DFT results

Calculations on intermetallic RuIn₃ (P4₂/mnm) with HSE06 yield a V/N of 22 Å3/atom.
With PBEsol, we obtain for strontium lanthanum tungsten oxide (Sr₂LaWO₆) (C2/m) a V/N of 15 Å3/atom.
Calculations on WMo2Ni2 (I4mm) with PBEsol yield a V/N of 13 Å3/atom.
With PBEsol, we obtain for vanadium ruthenium gallium silicide (V₄Ru₈Ga₃Si) (Pmmm) (-3% uniaxial deformation along [010]) a V/N of 13 Å3/atom.
With HSE06, we obtain for indium silver cobalt antimonide (In₃Ag₂Co₂Sb₃) (P3m1) a V/N of 21 Å3/atom.
With TM, we obtain for Ca3Sb2P (P-62m) a V/N of 29 Å3/atom.
Calculations on La3Hg2Sn4 (C2/m) with optB88-vdW yield a V/N of 30 Å3/atom.
Calculations on Y₂NP (P4/nmm) (at 2 gigapascals) with PBEsol yield a V/N of 19 Å3/atom.
With PET-OMAD-S (machine-learned potential), we obtain for ZrAuIn (P-42m) a V/N of 23 Å3/atom.
Calculations on intermetallic ZrFe₂In (P4/mmm) with MS0 (remark: doubtful) yield a V/N of 17 Å3/atom.
With r2SCAN, we obtain for K4Au2PBi (Amm2) (-1% uniaxial strain along [100]) a V/N of 32 Å3/atom.
With r2SCAN+rVV10, we obtain for C3H20N4S10 (Fmm2) a V/N of 13 Å3/atom.
With BEEF-vdW, we obtain for iron silicide (Fe₇Si) (I4/mmm) a V/N of 11 Å3/atom.
With HSE06, we obtain for intermetallic MnFeNi₄Ga₂ (P4/mmm) (+1% uniaxial deformation along [001]) (remark: doubtful: it relaxed to a cell whose proportions differ from the given one's by over 8%) a V/N of 12 Å3/atom.
Calculations on rock-salt HfC (Fm-3m) with SevenNet-l3i5 (machine-learned potential) yield a V/N of 13 Å3/atom.
With PBEsol, we obtain for Cd4SSe2Te (P4/mmm) a V/N of 23 Å3/atom.
Calculations on lead bismuth oxide (Pb₄Bi₂O) (I4/mmm) with r2SCAN yield a V/N of 29 Å3/atom.
Calculations on B1 CaO (+1.2% uniaxial deformation along [110]) with HSE06 yield a V/N of 14 Å3/atom. Experimentally, unstrained CaO (Fm-3m) has a volume of 13.92 Å³/atom (300 K, diffraction).
With LDA, we obtain for SnPtSSe₃ (Pm) (remark: doubtful: it relaxed to a cell whose proportions differ from the given one's by over 8%) a V/N of 21 Å3/atom.
Calculations on magnesium silver aluminum selenide (MgAgAlSe₃) (Cm) (Cm configuration, 71% heteroatomic pairs) with SevenNet-l3i5+D3(BJ) (machine-learned potential) yield a V/N of 25 Å3/atom.
Calculations on K₂In₂S₃Te (C2) ((010) in-plane biaxial strain of -1%) with PET-OMat-S (machine-learned potential) yield a V/N of 33 Å3/atom.
Calculations on SiSe₂ (Ibam) (+0.75% uniaxial deformation along [100]) with HSE06+D3 yield a V/N of 30 Å3/atom. Experimentally, unstrained SiSe2 (Ibam) has a volume of 28.25 Å³/atom (diffraction).
Calculations on CaFeNiSi2 (I-4m2) with PBEsol yield a V/N of 15 Å3/atom.
With PET-OMAD-S (machine-learned potential), we obtain for intermetallic CaIrPb₂ (Cmcm) ((001) in-plane biaxial strain of -2%) a V/N of 23 Å3/atom.
Calculations on Nb3Ru5Ni4 (Pmmm) (-2% biaxial strain in the (100) plane) with PBEsol yield a V/N of 13 Å3/atom.
With r2SCAN+D3(BJ), we obtain for tin phosphide (SnP) (P3̄m1) a V/N of 25 Å3/atom.
Calculations on L12 AgCu₃ with HSE12s yield a V/N of 14 Å3/atom.
Calculations on NbMo (Imm2) with LDA yield a V/N of 16 Å3/atom.
With PET-OMat-S (machine-learned potential), we obtain for PtNiPb2O6 (R3) a V/N of 13 Å3/atom.
Calculations on hafnium titanium tin sulfide (Hf₂Ti₂SnS₁₀) (C2/m) with rev-vdW-DF2 yield a V/N of 21 Å3/atom.
With CHGNet 0.3.0 (machine-learned potential), we obtain for intermetallic Pd₂AlSn (P2₁/c) (-2.4% uniaxial deformation along [001]) a V/N of 18 Å3/atom.
With PET-OMat-S (machine-learned potential), we obtain for intermetallic NiAgGa₄ (P4/mmm) a V/N of 18 Å3/atom.